According to DFT (LDA), alpha-B (R-3m) (+2.4% biaxial strain in the (11-20) plane, other dimensions held) has a conduction-band effective mass of 0.67 m_0. In experiments on unstrained B (β-rhombohedral, R-3m), the electron mass is 4.5 m_e.
According to DFT (LDA), hexagonal lanthanum sesquioxide (-2% biaxial strain parallel to (11-20)) has an E_strained − E_unstrained of 6.520 meV atom⁻¹ and an average in-plane stress (tensile positive) of -3.412 GPa.
According to HSEsol, PbCoCu2Se4 (I-42m, No. 121) has a max. atomic spin moment ms of 2.430 μ_B.
According to DFT (r2SCAN), HfPdRuGa (F-43m) has a volume of 15.6 Å³ per atom.
At the DFT-PBEsol level, InSbTe2 (Fd-3m, No. 227) shows a ΔE vs. R-3m order of 0.949 meV atom⁻¹.
According to r²SCAN+SOC, Hf3B2N (P-3m1, No. 164) ([0001] axis strained uniaxially by +1.2%) has a calculated band gap Eg of 0.00 eV.
At the DFT (r2SCAN) level, AgC2N3 (silver(I) dicyanamide) (Pnma, No. 62) shows a volume of 14.5 Å³ per atom. When it is measured, the volume is 14.53 Å³/atom (diffraction).
According to DFT-PBEsol, MgZn5S6 (C222) has a direction-averaged hole mass mh (harmonic mean) of 0.399 m_0, a Voigt–Reuss–Hill shear modulus of 30.24 GPa, a polycrystalline Young's modulus (Hill) of 79.96 GPa, a ν (Hill average) of 0.322 and a polycrystalline P-wave velocity of 5.503 km s⁻¹.
At the DFT (r2SCAN) level, Co3Ir3Ta2 (Pm, No. 6) shows a formation energy from the elements of -0.40 eV atom⁻¹.
According to DFT-PBEsol, Ba4PtAu (C2/m) has a compression modulus of 14 GPa.
At the MS1 level, Zn2OSe (P4/nmm, No. 129) shows a volume of 15.1 Å³ per atom.
According to r²SCAN+rVV10, C5H9F4Hg2NO2 (P1, No. 1) has a conduction-band effective mass of 1.36 m_0.